Q: What does PBEsol+D3 give for rhombohedral cesium trichlorogermanate in R3m, no. 160 (at the lattice parameters of CsGeBr3)?
A: The bulk modulus B0 is 9 GPa.

In the lab, InSe (R3m) shows a bulk modulus of 35 GPa (3-layer polytype, ultrasonic measurement).
Task: estimate the r2SCAN+D3(BJ)-ATM result for γ-indium(II) selenide in R3m, no. 160.
Answer: bulk modulus B0 26 GPa

Task: estimate the PBE result for SiTeO4 in Cmmm.
Answer: bulk modulus B0 190 GPa

Q: What does MACE-MPA-0 (machine-learned potential) give for PtCoPd in I4mm?
A: The bulk modulus B0 is 209 GPa.